DFT results

Q: What does MACE-MPA-0+D3(BJ) (machine-learned potential) give for BeO in P4₂/mnm (uniaxial [100] strain of +4.5%)?
A: The volume per atom is 7.2 Å³ per atom.
When unstrained BeO (P42/mnm) is measured, the volume is 6.97 Å³/atom (diffraction).

Q: What does SCAN+rVV10 give for Cu3Au-type CrPt₃?
A: The volume per atom is 14.2 Å³ per atom.
Measurements on it find a volume of 14.52 Å³/atom (diffraction).

Task: estimate the PBEsol result for CsB₃S₅ in P1.
Answer: volume per atom 23.0 Å³ per atom

Task: estimate the PET-MAD-S 1.6 (machine-learned potential) result for BeZn₂S₂Te in Imm2.
Answer: volume per atom 20.5 Å³ per atom

Task: estimate the LDA result for Y₂GeSi₂ in Immm.
Answer: volume per atom 19.5 Å³ per atom

Q: What does PET-OMAD-S (machine-learned potential) give for Ti₂HfCN₂ in Imm2?
A: The volume per atom is 10.3 Å³ per atom.

Task: estimate the r2SCAN+SOC result for CuHg₂InTeS₃ in P1.
Answer: volume per atom 25.5 Å³ per atom

Task: estimate the BEEF-vdW result for zircon-type LuPO₄ (at 16 GPa).
Answer: volume per atom 10.8 Å³ per atom
In experiments on LuPO4 (I41/amd) at ambient pressure, the volume is 11.40 Å³/atom (diffraction).

Task: estimate the HSE06 result for BaMgAsCl in P4/nmm.
Answer: volume per atom 27.7 Å³ per atom

Q: What does PBEsol give for AlGe in P1̄?
A: The volume per atom is 20.9 Å³ per atom.

Task: estimate the GFN1-xTB (tight binding) result for Ga2O3 in R-3 (at 3 GPa).
Answer: volume per atom 10.5 Å³ per atom
In the lab, Ga2O3 (C2/m) at ambient pressure shows a volume of 10.44 Å³/atom (273 K, diffraction).

Q: What does HSE06 give for Ti₄AlC₂S in P6̄m2?
A: The volume per atom is 13.0 Å³ per atom.